DFT-PBEsol gives Ga4Al3P4As3 in Imm2, orthorhombic (remark: without LO-TO splitting) a top optical phonon of 447 cm-1. PET-OMat-S+D3(BJ) (machine-learned potential) predicts that Au2SiSe3 in Cc, monoclinic (remark: without LO-TO splitting) has a top optical phonon of 442 cm-1. rVV10 predicts that CS2 in P42/mnm (at 2 GPa) (remark: without LO-TO splitting) has a top optical phonon of 1480 cm-1. Experimentally, CS2 (Cmce) at ambient pressure has a highest zone-centre phonon of 1530 cm⁻¹ (ATR infrared). DFT (LDA) gives rock salt indium monoantimonide in Fm-3m, cubic (remark: without LO-TO splitting) a top optical phonon of 112 cm-1. Measurements on InSb (zincblende, F-43m) find a highest zone-centre phonon of 179.6 cm⁻¹ (300 K, polarized micro-Raman). PET-OMat-S (machine-learned potential) predicts that FeIr4Si2 in R-3m (remark: without LO-TO splitting) has a top optical phonon of 330 cm-1. MACE-MPA-0 (machine-learned potential) predicts that Ca2Cu2ZnO2S2 in I4/mmm, tetragonal (remark: without LO-TO splitting) has a top optical phonon of 577 cm-1. DFT-PBEsol predicts that CaBiSe2F in P4/nmm, tetragonal (remark: without LO-TO splitting) has a top optical phonon of 321 cm-1. DFT (LDA) gives SnSiN2 in P-6m2, hexagonal (remark: without LO-TO splitting) a top optical phonon of 803 cm-1. DFT-PBEsol gives Cu2HgGeS3Se in Cm, monoclinic (remark: without LO-TO splitting) a top optical phonon of 362 cm-1. PET-OMat-S (machine-learned potential) predicts that Hf5Pt3 in P4/mmm, tetragonal (remark: without LO-TO splitting) has a top optical phonon of 159 cm-1. DFT (r2SCAN) gives Lu4AsP3 in Pm-3m, cubic (remark: without LO-TO splitting) a top optical phonon of 286 cm-1. MACE-MPA-0+D3(BJ) (machine-learned potential) predicts that BiSb3P4Te4 in P1 (remark: without LO-TO splitting) has a top optical phonon of 336 cm-1. DFT-PBEsol predicts that CdSiAsN in I212121, orthorhombic (remark: without LO-TO splitting) has a top optical phonon of 885 cm-1. MACE-MPA-0 (machine-learned potential) predicts that LuNi2Al5 in Immm, orthorhombic (remark: without LO-TO splitting) has a top optical phonon of 423 cm-1. PET-OMat-S (machine-learned potential) gives Dy4SiSe3 in I4/mmm, tetragonal (remark: without LO-TO splitting) a top optical phonon of 313 cm-1. PET-OMat-S (machine-learned potential) predicts that Zr4MoCo in I422, tetragonal (remark: without LO-TO splitting) has a top optical phonon of 204 cm-1.